First-principles data

crystal & space group & system & observed & functional & atomic volume [Å³/atom] \\
\hline
rock-salt zinc monoxide & #225 & biaxially strained by +1% in the (001) plane & unstrained ZnO (P63mc): volume = 11.80 Å³/atom (diffraction) & LDA & 9.4 \\